When HfTiTe4 (space group P2/m) is calculated with r2SCAN+rVV10 (remark: doubtful: it includes the strain energy of another functional's geometry), the relative energy E_rel (reference: P2/c structure) is 0.640 meV atom⁻¹.

When epsilon-Ag₃Sn (space group Pmmn) ((100) in-plane biaxial strain of +2%) is calculated with r2SCAN meta-GGA, the unit-cell parameter a is 4.715 Å, the cell parameter along the b axis is 6.165 Å, the c lattice constant is 5.275 Å, the ρ is 9.580 g/cm^3, the mean distance to the closest neighbouring atom is 2.933 Å and the min. Sn–1NN distance is 2.951 Å. Experiment gives Ag3Sn (Pmmn) a = 4.78, b = 5.968, c = 5.184 Å (diffraction, on the paper's own axes). Experiment gives unstrained Ag3Sn (Cu3Ti type (oP8), Pmmn) a density of 9.93 g/cm³.

We ran DFT (PBEsol) on ZrNb₂Pt (space group Ama2) and found that its average volume per atom is 17.7 Å^3/atom.

When Hf₄FeIr₃ (space group I4/mmm) is calculated with DFT (PBEsol), the enthalpy of formation is -0.74 eV/atom.

When MgZnBiSbN₄ (space group Pc) ((001) in-plane biaxial strain of -1%) is calculated with r2SCAN meta-GGA, the average volume per atom is 14.8 Å^3/atom.

When FeB-type ZrGe is calculated with r2SCAN meta-GGA, the unit-cell parameter a is 7.099 Å, the cell parameter along the b axis is 3.919 Å, the c lattice constant is 5.405 Å, the ρ is 7.239 g/cm^3, the mean distance to the closest neighbouring atom is 2.700 Å and the minimum pair distance r_min around Zr sites is 2.748 Å.

When ScCoNiGe₂ (space group I4̄m2) is calculated with OFR2 (remark: doubtful: it includes the strain energy of another functional's geometry), the enthalpy of formation is -0.56 eV/atom.

We ran r2SCAN+D3(BJ) on C₂H₆Cl₅SeTa (space group Cmc2₁) ((001) in-plane biaxial strain of -2%) and found that its directional harmonic mean hole mass ⟨1/mh*⟩⁻¹ is 3.699 m₀, its strain energy per atom is 0.961 meV atom⁻¹ and its average in-plane stress (σxx + σyy)/2 (tensile > 0) is -0.481 GPa.

We ran DFT (PBEsol) on Mn₂Cu₃ (space group I4/mmm) (constrained to the Mn₂Au₃ lattice) and found that its DOS within ~0.2 eV of EF is 0.552 states/eV per atom, its spin polarisation near the Fermi level is -34.00 % and its maximum local spin moment is 3.898 μB.

When Hf₂Sn₃S₆Se₄ (space group P3m1) (at 1 GPa) is calculated with DFT-LDA, the directional harmonic mean hole mass ⟨1/mh*⟩⁻¹ is 0.291 m₀.

When AgSnAs (space group C2) is calculated with r2SCAN meta-GGA, the enthalpy of formation is 0.10 eV/atom.

When Sn2HgZn2Te5 (space group R3m) is calculated with MACE-MPA-0 (machine-learned potential), the enthalpy of formation is -0.26 eV/atom.

When Ti (space group Pm3̄n) is calculated with r2SCAN meta-GGA, the c44 is 5.97 GPa, the maximum local spin moment is 0.794 μB, the νH is 0.448, the longitudinal sound speed in the polycrystalline material is 5.048 km s⁻¹, the aggregate shear-wave velocity VS is 1.556 km s⁻¹ and the Debye temperature ΘD from the average sound velocity is 202.3 K. Experimentally, Ti (P63/mmc) has a longitudinal speed of sound of 6000 m/s (mean value) and a transverse speed of sound of 3.12 km/s. Experimentally, Ti (phase not stated) has a Debye temperature of 420 K (low temperature limit). Experimentally, Ti (α (hcp), P63/mmc) has a Poisson's ratio of 0.33 (293 K).

We ran SCAN on Al₄InGaP₄As₂ (space group Cm) (under uniaxial strain of +4.5% in the [001] direction) and found that its electron effective mass m* is 0.35 m₀.

We ran DFT (PBEsol) on MgGa₂ (space group I4/mmm) (remark: without LO-TO splitting) and found that its highest-frequency Γ mode without LO–TO splitting is 207 cm^-1.

We ran HSE06 hybrid DFT on K₂Na₂PoSe (space group P4/nmm) and found that its computed electronic band gap is 2.05 eV.